Calculated properties

crystal & space group & case & functional & remark & magnetic moment per atom [Bohr magnetons per atom] & expt. \\
\hline
Mn2BiSbSe4I2 & Cm & - & DFT (PBE) & - & 1.00 & - \\
CrPS4 & C2/m & - & rev-vdW-DF2 & - & 0.50 & - \\
fcc cobalt & - & (1 1 0) surface, 20.0 Å thick film & DFT (PBEsol) & - & 1.67 & - \\
L10 NiPt & P4/mmm & - & LDA (VWN) & - & 0.49 & Ni0.5Pt0.5 (alloy, Fm-3m): saturation moment per atom 0.22 μB (average moment per atom) \\
CrB2 & - & (11-20) film, about 7 Å thick, with W for the outermost Cr & DFT-LDA & - & 0.02 & - \\
RuCoSi2 & P21 & (100) surface, 4.6 Å film & DFT (PBEsol) & - & 0.04 & - \\
CrNi3 & P-6m2 & (11-20) surface, 6.2 Å thick film & DFT (PBEsol) & doubtful & 0.30 & - \\
MnCo3Si4 & R3 & - & DFT-LDA & - & 0.00 & - \\
LaCo2As2 & I4/mmm & (1 0 1) surface, 3.8 Å thick film & rSCAN & - & 0.46 & - \\
ErRuNiSi2 & I-4m2 & (1 0 0) surface, 4.0 Å thick film & DFT (PBE) & - & 0.51 & - \\
InVO3 & Pnma & (0 0 1) surface, 10.4 Å thick film & r2SCAN meta-GGA & - & 0.30 & - \\
Co2Pd & P-3m1 & (11-20) surface, 6.4 Å film & DFT (PBE) & - & 1.30 & - \\
MnFeGaBi & Pmn2_1 & (1 0 0) surface, 6.2 Å thick film & DFT (PBEsol) & - & 1.34 & - \\
Fe3CoPtNi & Amm2 & (0 1 0) surface, 7.4 Å thick film & DFT (PBE) & - & 1.88 & - \\
TaVN & P4/nmm & (1 0 0) surface, 6.1 Å thick film & r2SCAN meta-GGA & - & 0.32 & - \\
L10 PdNi & P4/mmm & (110) surface, 11.3 Å film & RPBE & - & 0.57 & - \\